MgSc2O4 (space group Fd-3m) by HSE06 -> calculated bandgap energy 5.72 eV
ZnGa2GeN4 (space group I-42m) by HSE06+D3 -> calculated bandgap energy 3.16 eV [measured: ZnGa2GeN4 (alloy, P63mc): band gap = 3.02 eV]
monoclinic Cu2GeS3 (space group Cc) by DD-r2SCANH with spin-orbit coupling -> calculated bandgap energy 0.95 eV [measured: band gap = 1.59 eV (exciton photoluminescence)]
Sc2WO6 (space group P42/mnm) by DD-r2SCANH with spin-orbit coupling -> calculated bandgap energy 4.42 eV
Y2Ti3O9 (space group Pnma) by HSE06 -> calculated bandgap energy 3.93 eV
Cd2OTe (space group I-42d) by HSE06+D3 -> calculated bandgap energy 0.57 eV
Hg2Cd2ZnTe5 (space group I-4m2) by HSE06 -> calculated bandgap energy 0.88 eV
Ho3Cu3Sb4 (space group I-43d) by HSE06 (remark: 4f levels left out) -> calculated bandgap energy 0.63 eV
As4S5 (space group P21) by r2SCAN+rVV10 -> calculated bandgap energy 1.93 eV
TiGeO4 (space group I41/amd) by HSE06 -> calculated bandgap energy 4.34 eV
ScSbTe (space group Pnma) by r2SCAN+rVV10 -> calculated bandgap energy 0.10 eV
Nb6AlC4 (space group Cmcm) by r²SCAN -> calculated bandgap energy 0.00 eV
Sm6SbO12 (space group R-3) by HSE06 (remark: 4f levels left out) -> calculated bandgap energy 1.64 eV
Ag2Ga2Se3S (space group C2) by r²SCAN -> calculated bandgap energy 1.07 eV
LiBS2 (space group I-42d) by TASK -> calculated bandgap energy 3.60 eV
LaC (space group I4/mmm) by r2SCAN+rVV10 -> calculated bandgap energy 0.00 eV
Sr(SH)Br (space group P63mc) by an optimally tuned hybrid with spin-orbit coupling -> calculated bandgap energy 6.90 eV
InSnSe (space group R-3m) by HSE06 -> calculated bandgap energy 0.00 eV
Rb2Mn3O4 (space group C2/c) by HSE06 -> calculated bandgap energy 2.32 eV
Cu3AsSe3S (space group Cm) by r²SCAN -> calculated bandgap energy 0.00 eV
BiCuO2 (space group P21/m) by HSE06 -> calculated bandgap energy 1.82 eV
InSbS4 (space group P2/m) by HSE06 -> calculated bandgap energy 1.12 eV
Ac2S3 (space group R-3c) by HSE06 -> calculated bandgap energy 3.99 eV
Ba2ErV3O11 (space group P21/c) by r2SCAN+U (remark: 4f levels left out) -> calculated bandgap energy 3.89 eV
TlLuTe2 (space group R-3m) by DD-r2SCANH with spin-orbit coupling -> calculated bandgap energy 1.05 eV
γ-Sn3N4 by DD-r2SCANH with spin-orbit coupling -> calculated bandgap energy 1.82 eV [measured: band gap = 1.6 eV (powder, soft X-ray absorption and emission spectroscopy)]
Cu3TaTeSe2S (space group Cm) by r2SCAN+rVV10 -> calculated bandgap energy 1.55 eV
Al3AsSe3 (space group Cm) by r²SCAN -> calculated bandgap energy 1.60 eV
Cs2CaSe2 (space group Ibam) by HSE06 -> calculated bandgap energy 3.19 eV
ZnInAsTe (space group R3m) by HSE06+D3 -> calculated bandgap energy 1.15 eV
CaWO4 (space group I41/a) by r2SCAN+rVV10 -> calculated bandgap energy 4.58 eV
CdP2 (space group P-3m1) by HSE06 with spin-orbit coupling -> calculated bandgap energy 0.00 eV [measured: CdP2 (P43212): band gap = 2.02 eV (single crystal, 293 K)]